Calculated properties

- AgF [Pm-3m]: PBE0 magnetization M 0.00 μB per atom
- PtVO₄ [I4₁md]: r2SCAN+U K_0 262 GPa
- Ti₆Ge₅ [Ibam]: anisotropic Eliashberg theory in r2SCAN superconducting transition temperature from anisotropic Eliashberg theory with the r2SCAN functional 8.7 K
- Mg₄Al₃ [P6/mmm]: r²SCAN r2SCAN Fermi-surface spread of the superconducting gap Δ_k, including any spin-orbit correction 30 %, clean-limit London penetration depth (r2SCAN, with any spin-orbit correction) 30 nm, clean-limit coherence length (r2SCAN, with any SOC correction) 591 nm, λ × mean-squared phonon energy 256.9 meV², ω_log (r2SCAN, with any SOC correction) 17.7 meV
- HfTiN [Cmmm]: r2SCAN+DMFT at 600 K with no U on the anions, paramagnetic, from the conductivity under 0.5 eV DMFT plasma frequency from the optical conductivity below 0.5 eV 4.07 eV
- Tl₂Te₃O₇ [P1̄]: r2SCAN, of the electrons alone, at long wavelengths refractive index 2.168, n_max − n_min 0.273
- KDyCu₆O₈ [Pm3̄]: r2SCAN+U (remark: 4f moments left out) magnetization M 0.00 μB per atom
- MnVSbO₆ [P2₁/c]: r2SCAN+U enthalpy of formation -2.03 eV/atom
- In₃S₄ [C2/m]: anisotropic Eliashberg theory in r2SCAN anisotropic Eliashberg Tc with the r2SCAN functional (incl. SOC correction, if any) 3.0 K
- CrTiVTe₄ [Cm]: r²SCAN (remark: only rough, in a semimetal) median-to-maximum ratio of the plasma frequencies along the three principal axes 0.94
- C15 ScAl2 [Fd-3m]: r²SCAN phonon-limited resistivity at 300 K along the most conductive direction (r2SCAN, with any spin-orbit correction) 16.14 μΩ·cm
- Rb₃AlO₃ [C2/m], (021) facet: r²SCAN specific surface energy 0.43 J/m^2
- BiPtSe [P213]: Meep, on r2SCAN contrast of the reticle's dense line/space pattern 94.3 %, two-pitch best-focus delta of the mask 8.7 nm
- antiperovskite Ce₃InC: r2SCAN+rVV10 average volume per atom 25.2 Å³ per atom; vs experiment: volume 26.87 Å³/atom (diffraction)
- breyite (calcium metasilicate): r²SCAN electronic dielectric constant 2.80, lowest optical phonon frequency 80 1/cm, maximum phonon frequency ω_max at Γ (with NAC) 1103 1/cm, inverse effective dielectric constant (1/ε_∞ − 1/ε_0) 0.241
- Mn₃Fe₃Ga₂ [Pmmm]: r²SCAN magnetization M 0.00 μB per atom
- MgHgF₄ [P2₁/c], (010) facet: r²SCAN specific surface energy 0.64 J/m^2
- BaGe2O5 [Cmce]: HSE computed direct band gap 3.97 eV, ρ_calc 6.12 g/cm^3, energy relative to the most stable decomposition products 59 meV per atom
- OsAl3 [P42/mnm]: HSE κ_L along a at 300 K (HSE06, BTE) 12.26 W/m-K, HSE06 phonon thermal conductivity in the b direction at 300 K from Boltzmann transport theory 12.26 W/m-K, κ_L,c (300 K, BTE, HSE06) 9.35 W/m-K, κ-weighted median phonon MFP (HSE06, BTE, 300 K) 88.9 nm, average lattice thermal conductivity without isotope scattering at 300 K from the Boltzmann transport equation using HSE06 11.36 W/m-K, proportion of heat-carrying phonon scattering due to 4-phonon interactions at 300 K (Peierls-Boltzmann equation, HSE06 hybrid functional) 3.2 %
- Tl₂BeSnTe₄ [I4̄2m]: AMSET (on r2SCAN's bands) electron mobility (μ_e) in the PD 25.2 cm²/Vs, μ_p in the photodiode 18.9 cm²/Vs
- BaCa2(AsO4)2 [R-3]: Boltzmann equation in r2SCAN relative coherence contribution to the lattice thermal conductivity at 300 K (BTE, r2SCAN) 18.99 %, lattice thermal conductivity anisotropy ratio κ_max/κ_min at 300 K (BTE, r2SCAN) 1.20, lattice thermal conductivity along the least conductive direction at 300 K (BTE, r2SCAN) 1.85 W/m-K, mean fractional phonon linewidth at T = 300 K from r²SCAN Boltzmann transport calculations 3.30 %, average κ_L (r2SCAN, 300 K) 1.97 W/m-K
- Sc₂TiO₅ [Cmc2₁]: r2SCANh, of the electrons alone, at long wavelengths n_max − n_min 0.036, refractive index 2.037
- Zn2PN3 [Cmc21]: r²SCAN Debye sound velocity 4.91 km s⁻¹, longitudinal sound velocity along the fastest direction 8.29 km s⁻¹, minimum sound velocity over all directions 4.12 km s⁻¹, characteristic acoustic impedance of the polycrystalline material 42.5 MRayl, Cahill's glass limit of the phonon thermal conductivity at 300 K 1.45 W/m-K
- In₂Te₂S [Cc]: DD-r2SCANH with spin-orbit coupling difference between the lowest direct and fundamental band gaps (E_dir − E_g) in DD-r2SCANH 0.00 eV